| Compound | Space group | Case | measured | Functional | Remark | Result |
|---|---|---|---|---|---|---|
| GeSi9C2 | Pmm2 | neutral Si vacancy (site 9 of 9), 48-atom cell, from the pure elements | - | GGA-PBEsol | - | formation energy 0.90 eV |
| Zr3TiS8 | - | sheet | - | DFT-LDA | - | electron affinity 5.83 eV |
| Ca2IrCuN | #123 | neutral copper self-interstitial, 30-atom cell, from the pure elements | - | PET-MAD-S 1.6 (machine-learned potential) | - | formation energy 0.54 eV |
| Tl2MnCl2Br4 | #139 | - | - | GGA-PBEsol | - | formation energy -0.91 eV/atom |
| cubic PuAl3 | - | - | - | DFT-LDA | - | density of states within about 0.4 eV of the Fermi level 1.065 states/eV per atom; largest spin moment on one atom 4.738 μB |
| Pd4Al7Co | Fd-3m | far pair | - | optB86b-vdW | - | density of states within about 0.4 eV of the Fermi level 0.558 states/eV per atom; spin polarisation near the Fermi level -32.89 %; net spin moment of the cell 2.497 μB; largest spin moment on one atom 1.429 μB |
| Nb3GaC | #63 | neutral niobium vacancy defect (15-fold site), 30-atom cell, from the pure elements | - | r²SCAN | - | formation energy 3.83 eV |
| fergusonite yttrium tantalate | #15 | strontium substitutional on yttrium, 1 in 4 | undoped YTaO4 (C2/c): band gap = 5.0 eV (transmittance) | HSE | - | calculated widest gap near the Fermi level 5.166 eV; calculated gap between filled and empty levels 0.208 eV; net spin moment of the cell 1 μB; largest spin moment on one atom 0.349 μB |
| MgCdS2 | #26 | (0 1 0) surface, 14.1 Å film | - | DFT-LDA | - | electron affinity 4.48 eV |
| Ba3SrBi2S | #71 | - | - | DD-r2SCANH | - | calculated band gap 1.32 eV |
| Zr3VIn2C2 | #156 | (11-20) surface, 8.1 Å film | - | HSE | - | work function 3.19 eV |
| CrPt2Pd | P4/mmm | - | - | HSE | - | density of states within about 0.4 eV of the Fermi level 0.691 states/eV per atom; spin polarisation near the Fermi level 44.45 %; largest spin moment on one atom 3.459 μB |
| BaZnSe2 | #84 | - | - | EV93 | - | calculated band gap 2.30 eV |
| SnGe | #115 | arsenic substitutional on germanium (next to 2 Ge and 2 Sn), 1 in 16 | - | r2SCAN+rVV10+SOC | - | density of states within about 0.4 eV of the Fermi level 0.135 states/eV per atom |
| ZrPd2Al5 | #139 | (1 0 0) surface, 10.2 Å film | - | EAM (force field) | - | surface energy 1.14 J/m2 |
| Ca2AgCu3Sn4 | #21 | yttrium substitutional on calcium, 1 in 6 | - | v2-sregTM | doubtful | density of states within about 0.4 eV of the Fermi level 0.376 states/eV per atom |